Computed values

formula  symmetry  theory  average volume per atom [A^3/atom]  expt.
orthorhombic CrAs  -  GGA-PBEsol  15.0  volume 15.57 Å³/atom (diffraction)
IrRu  R3̄m, #166  r²SCAN  13.9  -
Sn₃Cu₂Au  C2/m, #12  SevenNet-l3i5 (machine-learned potential)  20.8  -
AlGaAsSb  R3m, #160  PET-MAD-S 1.6 (machine-learned potential)  25.8  -
ScLi  P4/mmm, #123  GGA-PBE  22.3  -
CrV₅Si₂  P4̄m2, #115  r²SCAN  12.5  -
Ti₂HfN₃  Immm, #71  SevenNet-l3i5 (machine-learned potential)  10.4  -
Ge₂Sb₂Te₅  Cm, #8  GGA-PBE  32.2  -
L12 Rh₃Ti  -  PET-OMAD-S (machine-learned potential)  13.7  volume 13.96 Å³/atom (diffraction)
NiFe₂Ru  P4/mmm, #123  MACE-MPA-0 (machine-learned potential)  12.3  -
ZrPtS2Se2  Pm  PET-OMAD-S+D3(BJ) (machine-learned potential)  19.7  -
Cu₂TiZr  P4/mmm, #123  GGA-PBE  16.0  -
Hg4ZnSe5  R3m  Stillinger-Weber (force field)  26.9  -
TaAlN₂O  Cc, #9  GGA-PBE  16.6  -
In₂S₃  Cm, #8  r²SCAN+SOC  26.8  In2S3 (R-3c): volume 21.83 Å³/atom (diffraction)
fcc Fe  -  GGA-PBE  10.5  volume 11.89 Å³/atom (diffraction)
PtNiGeSi  Pmc21  MACE-MPA-0 (machine-learned potential)  14.5  -
Cd₃Zn₂MgO₆  Cm, #8  PBE+D3  14.4  -
CsPbBr3  Amm2  PET-MAD-S 1.6 (machine-learned potential)  40.7  CsPbBr3 (Pnma): volume 39.83 Å³/atom (diffraction)
hexagonal close-packed Al  -  GGA-PBEsol  16.3  Al (Fm-3m): volume 16.41 Å³/atom (diffraction)
Al₃GaO₆  R3, #146  MACE-MPA-0 (machine-learned potential)  9.0  -
Fe4Co6MnNi5  Fmmm  MEAM (force field)  11.3  -
CdMg₂Se₂S  Cmc2₁, #36  GGA-PBEsol  25.6  -
Cu₂GeSe₃  Cc, #9  PET-MAD-S 1.6 (machine-learned potential)  21.6  volume 21.48 Å³/atom (293 K, diffraction)